First-principles data

## monoclinic ordered Ga0.25Al0.75N (Pm, monoclinic), Pm atomic arrangement with 38% mixed pairs
DFT-r2SCAN results
volume: 10.6 Å³/atom

## SrSc2NbO6 (R32)
DFT-PBEsol results
volume: 12.5 Å³/atom

## cubic ordered GaSb0.75As0.25 (P-43m, cubic), -1% strain applied along the [001] axis
DFT-PBEsol results
volume: 27.0 Å³/atom

## diamond-cubic Ge (Fd-3m)
DFT-PBEsol results
volume: 23.0 Å³/atom
measured: volume = 22.64 Å³/atom (298 K, diffraction)

## tetragonal ordered In0.8Al0.2P0.2Sb0.8 (P4mm, tetragonal), at p = 8 GPa
DFT-PBEsol results
volume: 21.5 Å³/atom

## Cu2AlGaO4 (P-3m1), -2.4% biaxial strain in the (10-10) plane
SevenNet-l3i5 (machine-learned potential) results
volume: 10.5 Å³/atom

## tetragonal ordered Si1.5Ge0.5C (I-4m2, tetragonal)
DFT-PBEsol results
volume: 13.3 Å³/atom

## rhombohedral lithium metathioborate (R3m, rhombohedral), at p = 4 GPa
AM05 results
volume: 14.2 Å³/atom

## PtS2 (P-3m1)
DFT (LDA) results
volume: 16.7 Å³/atom
measured: volume = 18.26 Å³/atom (diffraction)

## hexagonal Mo1 Re1 Te4 (P-6m2, hexagonal)
PBE+D3(BJ) results
volume: 24.2 Å³/atom

## tetragonal ordered Hf0.5Zr0.5O2 (I4_1/a, tetragonal)
rev-vdW-DF2 results
volume: 11.1 Å³/atom

## monoclinic B2 N1 P1 (Cm, monoclinic)
PBEsol+D3(BJ) results
volume: 9.4 Å³/atom